DFT results

Crystal	Space group	System	Theory	Remark	Volume [Å³ per atom]	experimental value
ordered Sn0.5Ge0.5As	#156	-	PBE+D3(BJ)	-	29.4	-
CsGeCl3	#160	-	PET-OMat-S (machine-learned potential)	-	34.1	-
B2 TiRu	-	at 4 GPa	PBE	-	14.4	TiRu (Pm-3m) at ambient pressure: volume 14.42 Å³/atom (diffraction)
Mn6RuPtC2	#123	-	PBEsol	doubtful	10.9	-
hexagonal NiS	-	-	PBE+D2	-	13.0	volume 13.71 Å³/atom (300 K, diffraction)
Pb2FeNbO6	#123	-	PBEsol	-	12.4	-
orthorhombic tridymite (SiO2)	#20	+1.5% uniaxial deformation along [100]	non-SCC DFTB (tight binding)	-	14.2	unstrained SiO2 (C2221): volume 15.08 Å³/atom (diffraction)
Pd	#227	-	WC	-	15.6	Pd (Fm-3m): volume 14.71 Å³/atom (diffraction)
W2Se3S	Cm	+1.6% biaxial strain in the (001) plane	rev-vdW-DF2	-	20.5	-
HfSi2C3	#156	-	PBE	-	12.3	-
Sn4ZnSe5	#139	at 6 GPa	PBEsol	-	22.8	-
Pb3CdSn2Te6	#38	-	PBE	-	33.4	-
monoclinic NaOH	#11	+1.5% uniaxial deformation along [010]	PET-OMAD-S (machine-learned potential)	-	10.3	unstrained NaOH (P21/m): volume 10.98 Å³/atom (diffraction)
MnVO4	Cmcm	-	LDA	-	10.5	-
Ni7Pd	#225	-	PBEsol	-	11.0	-
BaSc2SnO6	#123	-	PBEsol	-	13.5	-